Computed values

1. rhombohedral Mg₈Mn₃O₁₁ in R-3m: r²SCAN+U volume 9.8 Å3/atom
2. hexagonal K₃FeTe₂O₉ in P6₃/mmc: HSE06 magnetic moment 0.00 μ_B/atom
3. MnO in F-43m: r²SCAN+U density ρ 4.45 g/cm3, decomposition energy (negative if stable) -100 meV atom⁻¹; vs lab value: MnO (Fm-3m): density = 5440 kg/m³ (293 K)
4. rhombohedral RbCrO₂ in R-3m: r2SCAN calculated lowest direct bandgap 2.69 eV
5. triclinic K₄Ca₄Mo₂S₉ in P-1: r2SCAN magnetic moment 0.00 μ_B/atom
6. Cs2HgSiF6 in Fm-3m: r2SCAN calculated dE_g/d ln V 0.87 eV, band gap pressure coefficient -39.5 meV per GPa, calculated derivative of the smallest direct bandgap with respect to ln V 0.39 eV
7. RbMnSb2 in P4/nmm: r2SCAN formation enthalpy -0.37 eV/atom
8. tetragonal LaPt₂AlSi in I4mm: PBE formation enthalpy -1.02 eV/atom
9. T2-MgAl₂C₂ in P-3m1: r²SCANh formation enthalpy -0.20 eV/atom
10. monoclinic LiInP₂Se₆ in C2: vdW-DF-cx formation enthalpy -0.41 eV/atom
11. tetragonal Ca₂YGe₂Si₂ in P-4m2: r2SCAN magnetic moment 0.07 μ_B/atom
12. tetragonal La₉Mg₅Al₂ in P4/mmm: r2SCAN formation enthalpy -0.15 eV/atom
13. orthorhombic ordered AuBr₀.₇₅Cl₀.₂₅ in Cmm2: r²SCAN+D4 density ρ 8.12 g/cm3, decomposition energy (negative if stable) 4 meV atom⁻¹
14. monoclinic Ca₃CoRhO₆ in C2/c: r²SCAN+U (remark: the magnetic order is undecided) maximum on-site magnetic moment 2.65 μ_B, saturation magnetic polarisation J_s 0.00 T, E(lowest non-FM order) − E(FM) -1 meV per magnetic atom; vs lab value: Ca3CoRhO6 (R-3c): ordered moment = 3.7 μB (for Co, along c, ordered trigonal prismatic Co site, neutron diffraction), saturation moment per atom = 0.3636 μB (in a saturating field, field-induced saturation magnetisation)
15. hexagonal TiIrAl in P6₃/mmc: PBE volume 15.0 Å3/atom
16. orthorhombic TiSnSe₃ in Pnma: r²SCAN+rVV10 density ρ 5.45 g/cm3, decomposition energy (negative if stable) 15 meV atom⁻¹, cohesive energy 4.26 eV/atom
17. rhombohedral Y₂Sc₃Cu₅Ge₅ in R3m: r2SCAN formation enthalpy -0.70 eV/atom
18. monoclinic BiP₈Cl₃ in Cm: r²SCAN+rVV10 density ρ 2.97 g/cm3, decomposition energy (negative if stable) 94 meV atom⁻¹, cohesive energy 3.22 eV/atom
19. FeCrBr6 in R3: r²SCAN+rVV10 maximum on-site magnetic moment 3.90 μ_B, saturation magnetic polarisation J_s 0.00 T, E(lowest non-FM order) − E(FM) -31 meV per magnetic atom
20. orthorhombic Cs₂AuBrF₈ in Immm: r²SCAN+rVV10 formation enthalpy -1.90 eV/atom
21. triclinic CuBrCl₅ in P-1: r²SCAN+rVV10 formation enthalpy -0.37 eV/atom
22. trigonal NaLiAu₂P₂ in P-3m1: PBE volume 20.0 Å3/atom
23. hexagonal CsRuO₃ in P6₃/mmc: HSE06 volume 18.6 Å3/atom
24. trigonal YMg₅Pt₆Sn₃ in P31m: PBE magnetic moment 0.00 μ_B/atom
25. orthorhombic CsNaTiS₃ in Cmcm: r²SCAN+rVV10 formation enthalpy -1.58 eV/atom
26. tetragonal Mg₂CdSb₂ in P-4m2: r2SCAN calculated energy band gap 0.88 eV
27. tetragonal AgCrOF₂ in I4/mcm: r²SCAN+rVV10 maximum on-site magnetic moment 2.30 μ_B, saturation magnetic polarisation J_s 0.00 T, E(lowest non-FM order) − E(FM) -108 meV per magnetic atom
28. monoclinic Li₂WTcO₆ in Pc: r²SCAN+U maximum on-site magnetic moment 1.49 μ_B, saturation magnetic polarisation J_s 0.00 T, E(lowest non-FM order) − E(FM) -161.5 meV per magnetic atom
29. triclinic NiFe₄Ti₃O₁₂ in P1: r²SCAN+U (remark: the magnetic order is undecided) maximum on-site magnetic moment 3.94 μ_B, saturation magnetic polarisation J_s 0.00 T, E(lowest non-FM order) − E(FM) -28 meV per magnetic atom
30. monoclinic Ra₃Ba₅Pb₄ in Pm: r²SCAN+rVV10, under hydrostatic pressure hydrostatic bulk modulus 19 GPa
31. tetragonal Tl₂SiOF₄ in P4/mbm: HSE06 calculated energy band gap 3.94 eV
32. tetragonal thorium oxysulfide in P4/nmm: an optimally tuned hybrid (PBE-based) optimally tuned α_SR 28.7 %, ⟨r²⟩ − ⟨r⟩² of the Wannier function used for tuning 2.40 Å²